Crystal & Space group & Theory & Result & measured \\
\hline
CuFSSr & P4/nmm & DD-r²SCANH with spin-orbit coupling & calculated energy gap 3.6 eV & band gap 3.1 eV \\
O$_{3}$TlU & Pm-3m & HSE06 & calculated energy gap 3.6 eV & - \\
LiO$_{4}$Rb$_{2}$V & Cmc2$_{1}$ & DD-r²SCANH with spin-orbit coupling & excess of the smallest direct bandgap over the fundamental bandgap at the DD-r2SCANH level 0.06 eV & - \\
Cs4Rb3Ni2F11 & I4/mmm & r2SCAN & net magnetic moment μ 0.0 μB per atom & - \\
AlMgPd$_{2}$ & Fm-3m & PBE & calculated energy gap 0.0 eV & - \\
Na$_{2}$CoS$_{2}$ & No. 72 & r2SCAN & atomic volume 20 Å3/atom & - \\
LiPd2F6 & P42nm & r2SCAN & E$_{compound}$ − E$_{competing}$ phases 30 meV per atom & - \\
NaAlS2 & P43212 & HSE06 & calculated smallest direct band-gap energy E$_{g}$,dir 4.54 eV & - \\
IO$_{3}$Tl & R3m & HSE06 & calculated smallest direct band-gap energy E$_{g}$,dir 4.08 eV; ρ 6.46 g/cm^3; E$_{compound}$ − E$_{competing}$ phases -11 meV per atom & density 6.8 g/cm³ (trigonal) \\
Cs$_{15}$Mn$_{2}$O$_{3}$ & P-6 & r2SCAN & net magnetic moment μ 0.0 μB per atom & - \\
CaPRu & P4/nmm & r2SCAN & atomic volume 21 Å3/atom & - \\
CoPS & Pca2$_{1}$ & PBEsol & average linear CTE at 300 K from full quasi-harmonic PBEsol calculations 6.9 ppm/K; fraction of the positive thermal expansion canceled by negative-Grüneisen modes at 300 K (PBEsol) 0.0 % & - \\
LiMnO$_{4}$Rh & Imma & r²SCAN+U+rVV10 & atomic volume 10 Å3/atom & - \\
B2 FeTi & - & r2SCAN & ρ 6.79 g/cm^3; E$_{compound}$ − E$_{competing}$ phases -49 meV per atom; cohesive energy (E$_{coh}$) 4.90 eV atom⁻¹; total density of states (TDOS) at E$_{F}$ 0.19 per eV per atom & density 6.5 g/cm³ (CsCl type) \\
Li$_{2}$MgP$_{2}$Sr & P-3m1 & r²SCANh & calculated energy gap 1.6 eV & - \\
Pt$_{3}$Rb$_{2}$Te$_{4}$ & P6$_{3}$/mmc & r²SCAN+rVV10 & calculated smallest direct band-gap energy E$_{g}$,dir 1.18 eV & - \\